Computed values

| Compound | Symmetry | Case | expt. | Method | Result |
|---|---|---|---|---|---|
| Au | Im-3m | - | - | PBE | mean Fermi velocity 13.77 10⁵ m/s; elastic constant C11 136.2 GPa; elastic constant C12 146.6 GPa; elastic constant C44 59.96 GPa |
| indium phosphide | - | - | volume = 25.03 Å³/atom (diffraction) | PBE+D3(BJ) | volume 25.8 Å³/atom |
| trigonal Re₂S₃Te | P3m1, #156 | keeping the W₂S₃Te lattice | - | PBE+D3(BJ) | mean distance to the nearest neighbour 2.448 Å; mean distance from the Re site to its 6 nearest neighbours 2.485 Å |
| monoclinic GeC₃Si₆ | Cm, #8 | (001) plane strained biaxially by +2% | - | PBE | density of states within about 0.2 eV of the Fermi level 0.093 states/eV per atom |
| tetragonal Sr₂BiNbO₆ | P4/mmm, #123 | - | - | r2SCAN+rVV10 | density of states within about 0.2 eV of the Fermi level 0.127 states/eV per atom |
| CoCuGeSi | Pmc21 | +2.4% uniaxial strain along [010], other dimensions held | - | optB88-vdW | density of states within about 0.2 eV of the Fermi level 0.350 states/eV per atom |
| trigonal BaEuSi₄ | P3̄m1, #164 | - | - | PBE | energy of formation -0.44 eV/atom |
| orthorhombic NbRh | Pmma, #51 | - | volume = 15.25 Å³/atom (diffraction) | r2SCAN | volume 15.7 Å³/atom |